First-principles data

When ordered In0.4Ga0.6As [No. 119] (ε_[110] = +2.25%, uniaxial) is calculated with MACE-MPA-0 (machine-learned potential) (remark: without LO-TO splitting), the highest Γ-point phonon frequency is 241 1/cm. In experiments on unstrained In0.4Ga0.6As (alloy, F-43m), the highest zone-centre phonon is 260 cm⁻¹ (far-infrared reflectivity).

We ran PBE+D3(BJ) on 1T-HfSe2 [No. 164] (ε_[11-20] = +0.8%, uniaxial) (remark: without LO-TO splitting) and found that its highest Γ-point phonon frequency is 218 1/cm.

When Pb3ZnSe4 [No. 156] is calculated with PET-OMAD-S (machine-learned potential) (remark: without LO-TO splitting), the highest Γ-point phonon frequency is 200 1/cm.

We ran PBE on LaScAl2O6 [R32] (remark: without LO-TO splitting) and found that its highest Γ-point phonon frequency is 734 1/cm.